Simulation summary

Hg3S4Se2Zn3 (space group P3m1) by LDA (VWN) (remark: doubtful: the gap is so narrow that the bands may be crossed or inverted) -> calculated band gap 0.1 eV
GaP2 (space group Pa-3) by r2SCAN meta-GGA -> calculated band gap 0.0 eV
PtRh2Cu (space group Cmmm) by DFT-LDA -> calculated band gap 0.0 eV
GaAl2N3 (space group I4/mmm), at 10 GPa by HLE17 -> calculated band gap 3.4 eV; vs lab value: GaAl2N3 (alloy, P63mc): band gap 4.87 eV (film, optical transmittance and reflectance)